When N at the C position (N_C) (next to 6 Ti) in Ga₂TaTi₃C₂ in P3m1, No. 156 (sublattice concentration 1/8) is calculated with vdW-DF3-opt2, the mean density of states in a window of roughly ±0.4 eV centred on E_F is 0.344 states/eV per atom. When tetragonal spinel V₂ZnO₄ is calculated with LDA, the mean density of states in a window of roughly ±0.4 eV centred on E_F is 0.636 states/eV per atom and the maximum local spin moment is 1.697 μB. As measured, it has an ordered moment of 0.65 μB (for V, 1.8 K, neutron powder diffraction). When Al₃NiCoIrZr₃ in P3, No. 143 is calculated with r2SCAN+SOC, the mean density of states in a window of roughly ±0.4 eV centred on E_F is 0.510 states/eV per atom. When Ge₂Te₃ in P-31m, No. 162 is calculated with LAK, the mean density of states in a window of roughly ±0.4 eV centred on E_F is 0.327 states/eV per atom. When Co at the Ni position (Co_Ni) in NiCuP in F-43m, No. 216 (sublattice concentration 1/8) is calculated with HSE06, the mean density of states in a window of roughly ±0.4 eV centred on E_F is 0.445 states/eV per atom. When NbCs₂I₆ in Fm-3m, No. 225 is calculated with PBEsol, the mean density of states in a window of roughly ±0.4 eV centred on E_F is 0.731 states/eV per atom. We ran optB88-vdW on neutral N at an interstitial site (Nᵢ) in Al₂CrHf₃C₂ in P3m1, No. 156 (32-atom host supercell) and found that its mean density of states in a window of roughly ±0.4 eV centred on E_F is 0.438 states/eV per atom, its spin polarisation near the Fermi level is 13.22 %, its total spin magnetic moment of the cell is 4.809 μB and its maximum local spin moment is 1.506 μB. We ran r2SCAN on Li at the Au position (Li_Au) (next to 4 Ni and 8 Zn) in Zn₃Au₂Ni₃ in P-4m2, No. 115 (12.5% Li doping) (remark: doubtful: the k-mesh, or the interpolation on it, may be too coarse) and found that its mean density of states in a window of roughly ±0.4 eV centred on E_F is 0.537 states/eV per atom. We ran r2SCAN on Cu₁₀Ni₅Co in Cmmm, No. 65 and found that its mean density of states in a window of roughly ±0.4 eV centred on E_F is 0.861 states/eV per atom, its spin polarisation near the Fermi level is -34.63 %, its maximum local spin moment is 1.987 μB and its alloy formation enthalpy from the Fmmm parent compounds Ni₃Cu₅ and Co₃Cu₅ is 7.673 meV per atom. We ran OFR2 on MnSe in P4/nmm, No. 129 and found that its mean density of states in a window of roughly ±0.4 eV centred on E_F is 0.026 states/eV per atom and its maximum local spin moment is 3.880 μB. We ran HSE06 on Zr substituting for Y (next to 3 Bi, 2 Ga and 10 Y) in Y10Ga3Bi3 in P-62m (1 in 20) and found that its mean density of states in a window of roughly ±0.4 eV centred on E_F is 0.470 states/eV per atom. When a neutral C monovacancy (V_C) (site 1 of 4) in SnSi₃C₂Ge₂ in P3m1, No. 156 (48-atom host supercell) is calculated with PBEsol, the mean density of states in a window of roughly ±0.4 eV centred on E_F is 0.195 states/eV per atom. When La3Pt4Ge4 in Immm is calculated with BEEF-vdW, the mean density of states in a window of roughly ±0.4 eV centred on E_F is 0.666 states/eV per atom. We ran r2SCAN+rVV10 on Cl at the I position (Cl_I) in TcNa₂I₆ in R-3, No. 148 (sublattice concentration 1/24) and found that its mean density of states in a window of roughly ±0.4 eV centred on E_F is 0.822 states/eV per atom. When HgPd₅P in P4/mmm, No. 123 is calculated with r2SCAN+SOC, the mean density of states in a window of roughly ±0.4 eV centred on E_F is 0.385 states/eV per atom. When Cd at the Ag position (Cd_Ag) in AgAu₂Pd₅ in Pbam, No. 55 (sublattice concentration 1/4) is calculated with r2SCAN, the mean density of states in a window of roughly ±0.4 eV centred on E_F is 0.946 states/eV per atom. We ran PBEsol on Cr at the vanadium position (Cr_V) in VWS₄ in P-3m1, No. 164 (sublattice concentration 1/6) (remark: doubtful: the run may have ended in a false, metastable or unconverged electronic or spin state) and found that its mean density of states in a window of roughly ±0.4 eV centred on E_F is 0.388 states/eV per atom, its total spin magnetic moment of the cell is 0.000 μB and its maximum local spin moment is 0.000 μB. When VW3 in Immm is calculated with r2SCAN+SOC (remark: doubtful: the average over energy may be far from the value at the Fermi level itself, and can even change the other way), the mean density of states in a window of roughly ±0.4 eV centred on E_F is 0.427 states/eV per atom. When a neutral Pt monovacancy (V_Pt) (site 1 of 4) in Zn₂CuPt₉ in P4/mmm, No. 123 (48-atom host supercell) is calculated with PBEsol, the mean density of states in a window of roughly ±0.4 eV centred on E_F is 0.777 states/eV per atom. When Pd₃Ni₂CoTi₆ in Cmmm, No. 65 is calculated with HSE12, the mean density of states in a window of roughly ±0.4 eV centred on E_F is 0.716 states/eV per atom. When Pt at the Ir position (Pt_Ir) (site 2 of 2) in Ir₃Ru in I4/mmm, No. 139 (sublattice concentration 1/24) is calculated with PBEsol, the mean density of states in a window of roughly ±0.4 eV centred on E_F is 0.897 states/eV per atom. When Cd substituting for Mg (13-fold site) in Mg2Si in Pnma (1 in 32) is calculated with AM05, the mean density of states in a window of roughly ±0.4 eV centred on E_F is 0.241 states/eV per atom. We ran PBEsol on Zn₅Pd₂Mg in C2/m, No. 12 (remark: doubtful) and found that its mean density of states in a window of roughly ±0.4 eV centred on E_F is 0.284 states/eV per atom. We ran r2SCAN+SOC on Zn at the Sn position (Zn_Sn) (site 1 of 3) in Sn₄AgPt₃Ba₂ in P-4m2, No. 115 (sublattice concentration 1/16) and found that its mean density of states in a window of roughly ±0.4 eV centred on E_F is 0.499 states/eV per atom. We ran r2SCAN+SOC on Bi at the Ge position (Bi_Ge) in TaGe₂ in P3₂12, No. 153 (sublattice concentration 1/18) and found that its mean density of states in a window of roughly ±0.4 eV centred on E_F is 0.301 states/eV per atom. When a neutral native P interstitial (Pᵢ) in Pd₆Ba₂SiP in R-3m, No. 166 (30-atom host supercell) is calculated with PBEsol, the mean density of states in a window of roughly ±0.4 eV centred on E_F is 0.359 states/eV per atom. We ran HSE06 on Ru₂YLaSi₂ in P4mm, No. 99 and found that its mean density of states in a window of roughly ±0.4 eV centred on E_F is 0.489 states/eV per atom. We ran r2SCAN on S at the Te position (S_Te) (site 1 of 2) in PtLa₈As₃Te₄ in R-3m, No. 166 (sublattice concentration 1/8) and found that its mean density of states in a window of roughly ±0.4 eV centred on E_F is 0.591 states/eV per atom. We ran PBEsol on a neutral Ag monovacancy (V_Ag) (site 1 of 2) in Ag₂Pd in Pnma, No. 62 (36-atom host supercell) and found that its mean density of states in a window of roughly ±0.4 eV centred on E_F is 0.381 states/eV per atom. When Hf at the Zr position (Hf_Zr) in WC-type ZrTe (sublattice concentration 1/18) is calculated with r2SCAN, the mean density of states in a window of roughly ±0.4 eV centred on E_F is 0.220 states/eV per atom. When Zn substituting for In (4-fold site) in In3O4 in I41/amd (1 in 12) is calculated with BEEF-vdW, the mean density of states in a window of roughly ±0.4 eV centred on E_F is 0.132 states/eV per atom. We ran OFR2 on In₃MoZr₄ in P4/mmm, No. 123 and found that its mean density of states in a window of roughly ±0.4 eV centred on E_F is 0.651 states/eV per atom.